DFT results

* monoclinic Ca2RhZnO6 (C2/m), at p = 5 GPa: DFT-HSE06 calculated band gap 0.79 eV
* C4H12I4N2 (P-1), at 3 GPa: PBEsol+D3(BJ) calculated smallest direct gap 1.385 eV
* VRhCoPt (Pmmm): MS-PBEl (remark: doubtful) net moment 0.20 μB/atom
* rhombohedral Ag6AsPS6 (R3): DFT-r2SCAN volume 21.4 Å³/atom
* NiAs-type titanium monoselenide: DFT-PBEsol volume 16.5 Å³/atom; vs observed: volume 17.06 Å³/atom (diffraction)
* Sc2NaInSe4 (P2/m): DFT-HSE06 calculated smallest direct gap 0.853 eV, hole mass (harmonic mean over directions) 0.210 m_e
* tetragonal Rb2AgNbO4 (I-42m): SevenNet-0+D3(BJ) (machine-learned potential) (remark: without LO-TO splitting) top optical phonon 773 cm-1
* tetragonal Ta8Ru3In (P4/mmm): DFT-r2SCAN density 15.05 g/cm³, mean distance to the nearest neighbour 2.785 Å, lattice constant a 3.209 Å, lattice constant c 19.99 Å, mean distance from the In site to its 8 nearest neighbours 2.976 Å
* MgPt5Pd2 (I4/mmm): r2SCAN+SOC density of states within about 0.2 eV of the Fermi level 0.967 states/eV per atom
* monoclinic Mg2Mn2S3Te (Cm), collinear up-up-down state: LDA+U net moment 0.42 μB/atom
* orthorhombic Ag7In (Pmmm), with the lattice vectors of Ag7Al: HSE12s calculated band gap 0.00 eV
* L12 TiCo3: PBEsol+DMFT largest lasting moment of a d shell in the paramagnet 0.330 μB, largest instantaneous moment of a d shell 1.617 μB, mass enhancement of the quasiparticles 1.629